Q: What does r2SCAN meta-GGA give for Ru<sub>4</sub>Na<sub>3</sub>O<sub>12</sub> [R-3]?
A: The cell volume per atom is 12.4 Å³ per atom.

Task: estimate the HSE06 hybrid DFT result for YLaS<sub>3</sub> [Ibca].
Answer: calculated direct band gap 3.20 eV, calculated band gap with SOC 3.17 eV, theoretical density 3.86 g/cm³ and decomposition energy (negative if stable) 41 meV per atom
As measured, YLaS3 (P21/m) has a band gap of 2.0 eV (at an unstated temperature).

Q: What does r2SCAN+rVV10 give for GaYCaSe<sub>4</sub> [Pnma]?
A: The formation energy from the elements is -1.70 eV per atom.

Task: estimate the r2SCAN meta-GGA result for the (0001) surface of Mg2Ta3Mo2Si2N10 [R3m].
Answer: surface energy σ 0.04 J m⁻²

Q: What does r2SCAN meta-GGA give for AgF<sub>3</sub> [P6<sub>1</sub>22]?
A: The cell volume per atom is 14.1 Å³ per atom.

Task: estimate the r2SCAN meta-GGA result for a ZnMg<sub>3</sub>O<sub>4</sub>(100) slab [I4/mmm].
Answer: ionization potential 4.82 eV

Q: What does r2SCAN+rVV10 give for Mg4Cd10SnTe16 [Cm]?
A: The shear modulus of elasticity is 13 GPa and the E is 35 GPa.

Task: estimate the r2SCAN meta-GGA result for AlNb<sub>2</sub>SiAs<sub>2</sub> [P-4m2].
Answer: shear modulus of elasticity 95 GPa and E 235 GPa

Q: What does r2SCAN+D4 give for La<sub>7</sub>O<sub>8</sub>Te<sub>2</sub> [I4/mmm]?
A: The E<sub>exf</sub> is 46.8 meV/Å^2 and the exfoliation energy excluding the vdW contribution is 41.5 meV/Å^2.

Q: What does r2SCAN meta-GGA give for Rh<sub>2</sub>HoP<sub>2</sub> [I4/mmm]?
A: The formation energy from the elements is -1.20 eV per atom.

Task: estimate the r2SCAN+U result for TiFeSr<sub>2</sub>O<sub>6</sub> [R-3m].
Answer: incompressibility 173 GPa

Task: estimate the r2SCAN meta-GGA result for TiIrVO6 [P-421m].
Answer: largest site-resolved magnetic moment 0.84 Bohr magnetons, μ<sub>0M</sub> 0.00 T and energy of the lowest non-ferromagnetic order relative to the ferromagnetic state -8 meV per magnetic atom

Task: estimate the r2SCAN meta-GGA result for LiZn2AlS4 [Pc].
Answer: theoretical density 3.10 g/cm³, decomposition energy (negative if stable) 10 meV per atom and cohesive energy (E<sub>coh</sub>) 3.71 eV per atom

Task: estimate the r2SCAN meta-GGA result for Ti<sub>5</sub>CN<sub>3</sub> [R3m].
Answer: theoretical density 5.08 g/cm³, decomposition energy (negative if stable) 76 meV per atom, cohesive energy (E<sub>coh</sub>) 6.59 eV per atom and DOS at E<sub>F</sub> 0.33 per eV per atom

Q: What does r2SCAN meta-GGA give for Pt<sub>4</sub>Zr<sub>3</sub> [R-3]?
A: The theoretical density is 13.76 g/cm³, the decomposition energy (negative if stable) is 33 meV per atom, the cohesive energy (E<sub>coh</sub>) is 6.83 eV per atom and the DOS at E<sub>F</sub> is 0.49 per eV per atom.

Task: estimate the r2SCAN meta-GGA result for Pa<sub>3</sub>LuN<sub>4</sub> [Cmmm].
Answer: theoretical density 13.14 g/cm³, decomposition energy (negative if stable) 42 meV per atom, cohesive energy (E<sub>coh</sub>) 7.14 eV per atom and DOS at E<sub>F</sub> 0.54 per eV per atom

Q: What does r2SCAN meta-GGA give for TaTi<sub>2</sub>Si<sub>2</sub> [P4/mbm]?
A: The theoretical density is 7.27 g/cm³, the decomposition energy (negative if stable) is -6 meV per atom, the cohesive energy (E<sub>coh</sub>) is 6.12 eV per atom and the DOS at E<sub>F</sub> is 0.41 per eV per atom.

Q: What does r2SCAN meta-GGA give for VTiC<sub>2</sub> [P6<sub>3</sub>/mmc]?
A: The formation energy from the elements is -0.71 eV per atom.

Q: What does r2SCAN meta-GGA give for Ti2ZnBi3 [P-4m2]?
A: The shear modulus of elasticity is 47 GPa and the E is 118 GPa.

Task: estimate the HSE06 hybrid DFT result for CsAg5Se3 [P42/mnm].
Answer: cell volume per atom 25.4 Å³ per atom
In experiments on it, the volume is 24.30 Å³/atom (diffraction).

Task: estimate the r2SCAN meta-GGA result for a Pd<sub>5</sub>B<sub>2</sub>(201) slab [C2/c].
Answer: surface energy σ 1.69 J m⁻²

Q: What does r2SCAN meta-GGA give for Zr30Ag5In12Ga [I422]?
A: The largest site-resolved magnetic moment is 0.52 Bohr magnetons, the μ<sub>0M</sub> is 0.22 T, the spin polarization ratio at the Fermi energy (absolute value) is 23 % and the energy of the lowest non-ferromagnetic order relative to the ferromagnetic state is 9 meV per magnetic atom.

Q: What does r2SCAN+U+rVV10 give for Co<sub>4</sub>(HPO<sub>2</sub>Cl)(H<sub>2</sub>PO<sub>2</sub>)<sub>3</sub>Cl<sub>4</sub>·4H<sub>2</sub>O [P1]?
A: The E<sub>exf</sub> is 9.9 meV/Å^2.

Q: What does an optimally tuned hybrid with spin-orbit coupling give for RbAlTiO4 [P21/m]?
A: The calculated bandgap energy is 6.22 eV.

Q: What does r2SCAN meta-GGA give for GaB4As5 [I-4]?
A: The formation energy from the elements is -0.08 eV per atom.

Task: estimate the r2SCAN meta-GGA result for v<sub>N</sub><sup>0</sup> in MoMn<sub>4</sub>N<sub>5</sub> [P6<sub>3</sub>/mmc].
Answer: vacancy-induced Δμ<sub>tot</sub> 0.07 Bohr magnetons

Q: What does HSE06 hybrid DFT give for BeSiO<sub>3</sub> [R-3c]?
A: The formation energy from the elements is -2.63 eV per atom.

Task: estimate the r2SCAN meta-GGA result for GaFe<sub>3</sub>Ta<sub>2</sub>As [R3m].
Answer: cell volume per atom 13.7 Å³ per atom

Q: What does r2SCAN meta-GGA give for Mg2AsBr [I-42d, #122]?
A: The formation energy from the elements is -0.97 eV per atom.

Task: estimate the r2SCAN+rVV10 result for a ZnSeO<sub>3</sub>(001) slab [Pnma].
Answer: surface energy σ 0.43 J m⁻²

Q: What does DFT (PBEsol) give for Ni8C [C2/m] (remark: the magnetic order is undecided)?
A: The net magnetization is 0.36 μB per atom.

Task: estimate the r2SCAN meta-GGA result for an Al<sub>3</sub>WSc<sub>2</sub>(11-20) slab [R-3m].
Answer: electron work function 4.27 eV